tetragonal Nd2AgGa (P4/mmm) (at a pressure of 6 GPa) was studied in DFT-PBEsol, where its unit-cell edge length a equals 3.466 Å, its length of lattice vector c equals 7.372 Å, its theoretical density equals 8.737 g/cc, its mean nearest-neighbour (NN) spacing equals 3.045 Å and its average nearest-neighbor distance at the 14-coordinate Nd site equals 3.270 Å. rhombohedral Sb (R-3m) was studied in DFT-PBEsol, where its unit-cell edge length a equals 4.327 Å, its length of lattice vector c equals 11.05 Å, its theoretical density equals 6.770 g/cc, its mean nearest-neighbour (NN) spacing equals 2.931 Å, its minimum first-shell coordination distance d_min of Sb equals 2.931 Å and its d_max from Sb to its first coordination shell equals 3.296 Å. In the lab, Sb (R-3m) shows a = 4.299, c = 11.251 Å (A7, 293 K) and a density of 6.69 g/cm³ (300 K). rhombohedral Li8FeZnGe3 (R3c) was studied in DFT-PBE, where its unit-cell edge length a equals 7.465 Å and its length of lattice vector c equals 24.42 Å. orthorhombic PAsO4 (Pnma) (-1% (100) biaxial strain) was studied in r2SCAN+D3(BJ), where its unit-cell edge length a equals 8.376 Å, its length of lattice vector b equals 4.984 Å, its length of lattice vector c equals 7.045 Å, its theoretical density equals 3.837 g/cc, its mean nearest-neighbour (NN) spacing equals 1.574 Å and its minimum first-shell coordination distance d_min of P equals 1.479 Å. Experiment gives PAsO4 (Pnma) a = 8.431, b = 5.023, c = 7.204 Å (diffraction, on the paper's own axes). Within DFT-r2SCAN, hexagonal Ni2Ge (P63/mmc) is found to have a unit-cell edge length a of 3.980 Å, a length of lattice vector c of 5.035 Å, a theoretical density of 9.135 g/cc, a mean nearest-neighbour (NN) spacing of 2.371 Å, a minimum first-shell coordination distance d_min of Ni of 2.298 Å and a d_max from Ni to its first coordination shell of 2.620 Å. In experiments on it, a = 3.95, c = 5.04 Å (NiAs type). orthorhombic ordered CsPbCl1.5I1.5 (Pmm2) was studied in DFT-PBE, where its unit-cell edge length a equals 6.062 Å, its length of lattice vector b equals 8.561 Å, its length of lattice vector c equals 8.724 Å, its theoretical density equals 4.281 g/cc and its mean nearest-neighbour (NN) spacing equals 3.131 Å. trigonal Si3CGe2 (P3m1) (+1% (0001) biaxial strain) was studied in DFT-PBEsol, where its unit-cell edge length a equals 3.679 Å, its length of lattice vector c equals 9.077 Å, its theoretical density equals 3.769 g/cc, its mean nearest-neighbour (NN) spacing equals 2.160 Å, its minimum first-shell coordination distance d_min of C equals 1.903 Å and its d_max from C to its first coordination shell equals 1.903 Å. Within DFT-PBEsol, trigonal InAl2N3 (P3m1) is found to have a unit-cell edge length a of 3.229 Å, a length of lattice vector c of 8.018 Å, a theoretical density of 4.835 g/cc, a mean nearest-neighbour (NN) spacing of 1.922 Å, a minimum first-shell coordination distance d_min of In of 2.080 Å and a d_max from In to its first coordination shell of 2.171 Å. Within DFT-PBEsol, YbPd2Pb2 (I4/mmm) (at 3 GPa) is found to have a unit-cell edge length a of 4.861 Å, a length of lattice vector c of 9.866 Å, a theoretical density of 11.40 g/cc, a mean nearest-neighbour (NN) spacing of 2.810 Å, a minimum first-shell coordination distance d_min of Pb of 2.647 Å and a d_max from Pb to its first coordination shell of 2.838 Å. An atomically thin sheet of Si3C5 was studied in DFT-PBE, where its unit-cell edge length a equals 3.021 Å, its length of lattice vector b equals 5.212 Å, its mean nearest-neighbour (NN) spacing equals 1.593 Å and its geometric thickness (center to center of the outermost atoms) equals 3.213 Å. trigonal ordered Hf0.5Ti0.5S2 (P-3m1) was studied in PBE+D3(BJ), where its unit-cell edge length a equals 3.496 Å, its length of lattice vector c equals 11.29 Å, its theoretical density equals 4.928 g/cc and its mean nearest-neighbour (NN) spacing equals 2.479 Å. orthorhombic Ru3Ir (Pmm2) (+0.75% (010) biaxial strain) was studied in DFT-r2SCAN, where its unit-cell edge length a equals 2.736 Å, its length of lattice vector b equals 4.276 Å, its length of lattice vector c equals 4.744 Å, its theoretical density equals 14.83 g/cc, its mean nearest-neighbour (NN) spacing equals 2.656 Å and its minimum first-shell coordination distance d_min of Ir equals 2.661 Å.